formula	space group	case	functional	result	expt.
Ta<sub>3</sub>NbO<sub>10</sub>	Amm2	-	PBE	lattice constant a 7.211 Å; lattice constant b 7.196 Å; lattice constant c 9.532 Å	-
Na<sub>2</sub>Ag<sub>3</sub>Cl<sub>5</sub>	C2/m	-	PBEsol	lattice constant a 12.90 Å; lattice constant b 3.925 Å; lattice constant c 9.408 Å; density 4.359 g/cm³; mean distance to the nearest neighbour 2.730 Å; β of the conventional cell 119.0 °	-
PdNiSi<sub>4</sub>	R-3m	-	PBEsol	lattice constant a 3.938 Å; lattice constant c 19.41 Å	-
Mg<sub>2</sub>Cd<sub>2</sub>HgTeSe<sub>4</sub>	C2	-	r²SCAN	lattice constant a 13.71 Å; lattice constant b 6.163 Å; lattice constant c 9.728 Å; density 5.219 g/cm³; mean distance to the nearest neighbour 2.622 Å; β of the conventional cell 134.7 °	-
Ni<sub>4</sub>FeRu<sub>3</sub>	R-3m	Co<sub>Ni</sub> defect (next to 6 Ni and 6 Ru), 25% Co-doped	PBE	lattice constant a 5.180 Å; lattice constant c 12.67 Å; mean distance from the doped site to its 12 nearest neighbours 2.589 Å; change in volume per atom 0.181 %	-
Ga<sub>5</sub>As<sub>3</sub>Sb<sub>2</sub>	Cm	-	PBEsol	lattice constant a 13.70 Å; lattice constant b 4.139 Å; lattice constant c 10.11 Å	-
TiTaSi<sub>4</sub>	F222	Ni<sub>Si</sub> defect (14-fold site), 1 out of 24	r²SCAN	lattice constant a 4.805 Å; lattice constant b 8.258 Å; lattice constant c 8.585 Å; mean distance from the doped site to its 14 nearest neighbours 2.789 Å; change in volume per atom -0.051 %	-
HgZnS<sub>2</sub>	P3m1	Cd<sub>Zn</sub> defect, 1 out of 9	PBEsol	lattice constant a 3.972 Å; lattice constant c 6.591 Å; mean distance from the doped site to its 4 nearest neighbours 2.535 Å; change in volume per atom 1.444 %	-
rock-salt InN	Fm-3m	O substituting for N, 25% O	PBE	lattice constant a 4.779 Å; mean distance from the doped site to its 6 nearest neighbours 2.389 Å; change in volume per atom 4.549 %	-
WMoS<sub>2</sub>Se<sub>2</sub>	P-6m2	vanadium-on-W substitution, 1 out of 4	PBE+D3(BJ)	lattice constant a 3.214 Å; lattice constant c 12.34 Å; mean distance from the doped site to its 6 nearest neighbours 2.474 Å; change in volume per atom -0.509 %	-
CuSn4	Ccce	-	PBEsol	lattice constant a 6.286 Å; lattice constant b 11.81 Å; lattice constant c 6.276 Å; density 7.677 g/cm³; mean distance to the nearest neighbour 2.753 Å; shortest distance between two atoms 2.753 Å	-
Ba2HfZrO6	P4/mmm	Sn substituting for Hf, 1 in 4	r²SCAN	lattice constant a 4.182 Å; lattice constant c 8.360 Å; mean distance from the doped site to its 6 nearest neighbours 2.085 Å; change in volume per atom -0.260 %	-
dicalcium stannide	Pnma	Ag<sub>Ca</sub> defect (4-fold site), 1 out of 16	PBE	lattice constant a 7.542 Å; lattice constant b 5.161 Å; lattice constant c 9.524 Å; mean distance from the doped site to its 4 nearest neighbours 3.093 Å; change in volume per atom -3.624 %	-
Li<sub>3</sub>NbS<sub>4</sub>	P-43m	As<sub>S</sub> defect, 1 out of 16	r²SCAN	lattice constant a 6.066 Å; mean distance from the doped site to its 4 nearest neighbours 2.695 Å	-
AlBN<sub>2</sub>	P3m1	(0001) biaxial strain ε<sub>∥</sub> = -2%, ordered-cell indexing	PBEsol	lattice constant a 2.785 Å; lattice constant c 9.420 Å	-
PtGeSb2Te5	P3m1	Sn substituting for Sb (site 1 of 2), 12.5% Sn	rev-vdW-DF2	lattice constant a 4.166 Å; lattice constant c 16.93 Å; mean distance from the doped site to its 6 nearest neighbours 3.146 Å; change in volume per atom 0.464 %	-
Zr<sub>2</sub>GeSiO<sub>8</sub>	I-4	-	PBE	lattice constant a 4.844 Å; lattice constant c 10.66 Å	-
W	Im-3m	Nb substituting for W, 3.12% Nb	PBEsol	lattice constant a 3.159 Å; mean distance from the doped site to its 8 nearest neighbours 2.748 Å; change in volume per atom 0.395 %	-
WMoIn<sub>2</sub>As<sub>2</sub>	C2/m	-	PBEsol	lattice constant a 9.897 Å; lattice constant b 3.330 Å; lattice constant c 6.774 Å; density 10.39 g/cm³; mean distance to the nearest neighbour 2.715 Å; β of the conventional cell 109.4 °	-
WMoS<sub>4</sub>	P-6m2	Re<sub>Mo</sub> defect, 1 out of 4	PBE+D3(BJ)	lattice constant a 3.149 Å; lattice constant c 12.06 Å; mean distance from the doped site to its 6 nearest neighbours 2.389 Å; change in volume per atom -0.477 %	-
Hf<sub>3</sub>C<sub>2</sub>N	C2/m	Nb<sub>Hf</sub> defect (site 1 of 2), 1 out of 15	PBEsol	lattice constant a 5.579 Å; lattice constant b 9.682 Å; lattice constant c 3.228 Å; mean distance from the doped site to its 6 nearest neighbours 2.266 Å; change in volume per atom -0.657 %	-
Fe<sub>3</sub>Sn	Fm-3m	-	PBEsol	lattice constant a 5.914 Å; density 9.193 g/cm³; mean distance to the nearest neighbour 2.561 Å; shortest distance between two atoms 2.561 Å	-
fluorite-type PtIn<sub>2</sub>	-	Pd<sub>Pt</sub> defect, 1 out of 8	r²SCAN	lattice constant a 6.410 Å; mean distance from the doped site to its 8 nearest neighbours 2.771 Å; change in volume per atom -0.052 %	-
In<sub>2</sub>GaSb<sub>2</sub>As	Cm	Mg<sub>Ga</sub> defect, 1 out of 6	PBE	lattice constant a 14.89 Å; lattice constant b 4.492 Å; lattice constant c 6.372 Å; mean distance from the doped site to its 4 nearest neighbours 2.749 Å; change in volume per atom 0.670 %	-
ZrTaC2	P4/mmm	-	PBE	lattice constant a 3.245 Å; lattice constant c 4.562 Å	-
TiMoS<sub>2</sub>Se<sub>2</sub>	P3m1	Cl<sub>Se</sub> defect (site 1 of 4), 1 out of 12	PBE+D3(BJ)	lattice constant a 3.283 Å; lattice constant c 24.41 Å; mean distance from the doped site to its 3 nearest neighbours 2.490 Å; change in volume per atom -0.377 %	-
AgPb<sub>4</sub>O<sub>4</sub>Cl	P4/n	-	rev-vdW-DF2	lattice constant a 8.251 Å; lattice constant c 6.302 Å; density 8.022 g/cm³; mean distance to the nearest neighbour 2.296 Å; mean spacing of the layers 6.301 Å	a = 8.197, c = 6.257 Å (diffraction)
Al<sub>2</sub>PAs	R3m	+1.5% biaxial strain in the (0001) plane ({111} of the parent cubic lattice)	PBEsol	lattice constant a 4.001 Å; lattice constant c 19.15 Å	-
Hf<sub>2</sub>ZrBC<sub>2</sub>	P3m1	Ti<sub>Zr</sub> defect, 1 out of 4	PBE	lattice constant a 3.295 Å; lattice constant c 8.281 Å; mean distance from the doped site to its 6 nearest neighbours 2.312 Å; change in volume per atom -1.707 %	-
cubic BAs	F-43m	-	PBEsol	lattice constant a 4.781 Å; density 5.212 g/cm³; mean distance to the nearest neighbour 2.070 Å; mean distance from As to its 4 nearest neighbours 2.070 Å	a = 4.778 Å (cubic), density 5.22 g/cm³
Fe<sub>9</sub>Co<sub>7</sub>	Pm-3m	-	PBE	lattice constant a 5.707 Å	-
Al<sub>3</sub>PAs<sub>2</sub>	Imm2	-	PBE	lattice constant a 4.001 Å; lattice constant b 12.00 Å; lattice constant c 5.652 Å	-